Computed values

According to r²SCAN, a sheet of VSnSe4 has a work function of 5.8 eV. According to r²SCAN, sulfur substituting for fluorine in CsCl-type KF (1 in 16) has a unit cell dimension a of 3.244 Å, an average bond length at the dopant site (8 nearest neighbors) of 2.993 Å and a relative change in volume per atom of 6.351 %. At the vdW-DF-C09 level, the Ca-Cu-In compound CaCu4In [F-43m] shows an average DOS within approximately ±0.4 eV of the Fermi level of 0.424 states/eV per atom. According to r²SCAN, a (110)-oriented surface of Mg-Zn-In compound Mg4ZnIn5 [P4/mmm] (4.5 Å film) (remark: doubtful) has an average DOS within approximately ±0.2 eV of the Fermi level of 0.474 states/eV per atom. According to GW (G0W0 from HSE06), Zn3S2Te [Imm2] has a calculated maximum gap around the Fermi energy of 2.587 eV and a calculated E_LUMO − E_HOMO of 2.587 eV. According to rMS-RPBEl, Ti2MoGe6 [C222] (remark: doubtful: it includes the strain energy of another functional's geometry) has a formation enthalpy of -0.4 eV per atom. At the r²SCAN level, a neutral vacancy on the niobium sublattice in TiMo2NbC4 (titanium molybdenum niobium carbide) [P-1] (32-atom cell) shows a mean outward relaxation of the nearest neighbours around the defect of 0.013 Å and a maximum host-atom displacement of 0.275 Å. According to HISS, the Mo-Cu compound MoCu5 [P4/mmm] (remark: doubtful) has an average DOS within approximately ±0.4 eV of the Fermi level of 0.370 states/eV per atom. At the GGA-PBEsol level, SrOs2O6 (strontium osmium oxide) [P-31m] shows a formation enthalpy of -1.5 eV per atom. At the HSE level, Ba2CdP2 (barium cadmium phosphide) [Ibam] shows a volume of 31 Å³/atom. According to r²SCAN, arsenic substituting for nitrogen (site 2 of 6) in TaW4MoN6 (tantalum tungsten molybdenum nitride) [P3m1] (1 in 24) has a substitution energy E_sub of 0.8 eV. At the HSE level, Hf substituting for Al in Pt3Al [P4/mbm] (1 in 8) shows an average DOS within approximately ±0.4 eV of the Fermi level of 0.458 states/eV per atom. At the GGA-PBEsol level, the (010) surface of CuP4 [P21/c] (9.7 Å film) shows a calculated band gap of 0.0 eV. At the MS-B86bl level, a neutral tin-on-hafnium antisite in HfSnSe2Te2 [P-3m1] (24-atom cell, from the pure elements) (remark: doubtful: it includes the strain energy of another functional's geometry) shows a ΔE_f of 2.8 eV. At the DFT-LDA level, Ga2Al2NP3(010) [Cm] (7.3 Å film) shows an electron affinity (EA) of 4.1 eV. At the GGA-PBEsol level, a neutral Ge vacancy in Rb2ZnGe [Cmcm] (32-atom cell) (remark: doubtful: the moment doesn't fit the electron count, so bands are partly filled on this k-mesh) shows a total spin magnetic moment of the cell of 0.502 μB and a max. atomic spin moment m_s of 0.018 μB. According to r²SCAN, chlorine substituting for sulfur (site 7 of 8) in MgZn3S4 (magnesium zinc sulfide) [P3m1] (1 in 24) has a calculated maximum gap around the Fermi energy of 2.457 eV and a calculated E_LUMO − E_HOMO of 0.000 eV. Measurements on Zn0.75Mg0.25S (alloy, P63mc) find a band gap of 3.95 eV (film, 300 K, optical transmission). At the LAK level, a neutral Al-on-Si antisite in Mg3Al2Si3O12 [Ia-3d] (80-atom cell) shows a total spin magnetic moment of the cell of 1 μB and a max. atomic spin moment m_s of 0.102 μB. At the HSE level, a (110)-oriented surface of La-Ru-Au compound La4RuAu [C2/c] (13.9 Å film) (remark: doubtful: it includes the strain energy of another functional's geometry) shows a γ_surf of 0.6 J m⁻². According to GGA-PBEsol, tantalum substituting for hafnium in HfRh3Ge2 (hafnium rhodium germanide) [P6_3/mmc] (1 in 6) has a substitution energy E_sub of 1.5 eV. According to r²SCAN, Y6P3TeSe2 [P-1] has a unit cell dimension a of 4.059 Å, a unit cell dimension b of 8.270 Å and a unit cell dimension c of 9.210 Å. At the MS0 level, Au substituting for Zn (site 2 of 2) in Ti12AgZn3 [P4/mmm] (1 in 6) shows an average DOS within approximately ±0.4 eV of the Fermi level of 1.229 states/eV per atom. According to TM, tin substituting for rhodium in A15 Nb3Rh (1 in 8) (remark: doubtful: it includes the strain energy of another functional's geometry) has a substitution energy E_sub of 0.2 eV. At the r²SCAN+SOC level, TaReSi (tantalum rhenium silicide) [P-62m] shows a formation enthalpy of -0.5 eV per atom. According to PET-OMat-S+D3(BJ) (machine-learned potential), a neutral Ga-on-Ir antisite (site 1 of 2) in Sc5Ir4Ga [P4/mmm] (40-atom cell, from the pure elements) has a ΔE_f of 1.1 eV. At the GGA-PBEsol level, a neutral Y vacancy in Ca3YPt4 [I4/mmm] (32-atom cell) shows an average DOS within approximately ±0.4 eV of the Fermi level of 0.311 states/eV per atom. According to MACE-MPA-0 (machine-learned potential), the Sr-Au-Pb compound Sr3Au2Pb4 [C2/m] has a θ_D from elastic constants of 120.1 K. According to SG4, neutral hydrogen in an interstitial position in BaYZn2Ge2 (barium yttrium zinc germanide) [P6_3/mmc] (36-atom cell, from the pure elements) (remark: doubtful: it includes the strain energy of another functional's geometry) has a ΔE_f of -0.7 eV. According to WC, ScU3Co6Ge2 (scandium uranium cobalt germanide) [P3m1] has a net spin moment of 0.0 μ_B/atom. According to WC, tellurium substituting for sulfur (3-fold site) in Cs2PbZn2S4 (cesium lead zinc sulfide) [C2/m] (1 in 12) has a calculated maximum gap around the Fermi energy of 1.505 eV and a calculated E_LUMO − E_HOMO of 1.505 eV. According to GGA-PBEsol, a (001)-oriented surface of BaPt4Si4 (barium platinum silicide) [I4/m] (9.2 Å film) has an average DOS within approximately ±0.2 eV of the Fermi level of 0.351 states/eV per atom. According to PBEsol+SOC, nitrogen substituting for oxygen in fluorite-type AmO2 (1 in 16) has a total spin magnetic moment of the cell of 36.34 μB, a max. atomic spin moment m_s of 4.814 μB and a magnitude of the largest atomic orbital magnetic moment of 1.625 μB.